Calculated properties

Hf₂TeSe₃ in P3m1
functional: DFT-PBE
density of states N(E) averaged over approximately EF ± 0.4 eV: 0.172 states/eV per atom

Nb₂CN in P3m1, Ta dopant on a Nb site (Ta(Nb)) (site 1 of 6), 5.56% Ta
functional: DFT-PBE
density of states N(E) averaged over approximately EF ± 0.4 eV: 0.401 states/eV per atom

BaMg₂Zn₂Si₃ in P4̄m2, La dopant on a Ba site (La(Ba)), 1 in 4
functional: DFT-r2SCAN
density of states N(E) averaged over approximately EF ± 0.4 eV: 0.139 states/eV per atom

ZrTi₂N₃ in I4/mmm, Pb dopant on a Ti site (Pb(Ti)), 1 in 10
functional: DFT-PBE
density of states N(E) averaged over approximately EF ± 0.4 eV: 0.388 states/eV per atom

CeB2C2 in P4/mbm
functional: DFT-PBEsol
remark: doubtful: the run may have ended in a false, metastable or unconverged electronic or spin state
density of states N(E) averaged over approximately EF ± 0.4 eV: 0.636 states/eV per atom
max. atomic spin moment ms: 0.000 μ_B
measured: ordered moment 1.5 μB (for Ce, 4.7 K, neutron powder diffraction)

Fe₆PtNi in Fm3̄m, Cu dopant on a Ni site (Cu(Ni)), 1 in 4
functional: DFT-PBE
density of states N(E) averaged over approximately EF ± 0.4 eV: 1.100 states/eV per atom
spin polarization near EF: -52.79 %
net μ_spin per cell: 66.53 μ_B
max. atomic spin moment ms: 2.633 μ_B

Ta₃TiC₄ in C2/m
functional: DFT-PBEsol
density of states N(E) averaged over approximately EF ± 0.4 eV: 0.310 states/eV per atom

BaRu₂P₂ in I4/mmm, neutral B in an interstitial position (Bᵢ), 25-atom cell
functional: DFT-r2SCAN
density of states N(E) averaged over approximately EF ± 0.4 eV: 0.335 states/eV per atom

CaCuP in P6₃/mmc, Cd dopant on a Cu site (Cd(Cu)), 12.5% Cd
functional: DFT-r2SCAN
remark: doubtful
density of states N(E) averaged over approximately EF ± 0.4 eV: 0.206 states/eV per atom

TaPtSe₄ in P3̄m1, neutral antisite Se on the Pt sublattice (Se(Pt)), 24-atom cell
functional: rev-vdW-DF2
density of states N(E) averaged over approximately EF ± 0.4 eV: 0.348 states/eV per atom

Ta₅NbN₆ in P6̄2m
functional: DFT-PBEsol
density of states N(E) averaged over approximately EF ± 0.4 eV: 0.109 states/eV per atom

GeMoTe₃, freestanding sheet
functional: DFT-PBE
remark: not the ground state; doubtful
density of states N(E) averaged over approximately EF ± 0.4 eV: 0.342 states/eV per atom
spin polarization near EF: 36.79 %
max. atomic spin moment ms: 2.154 μ_B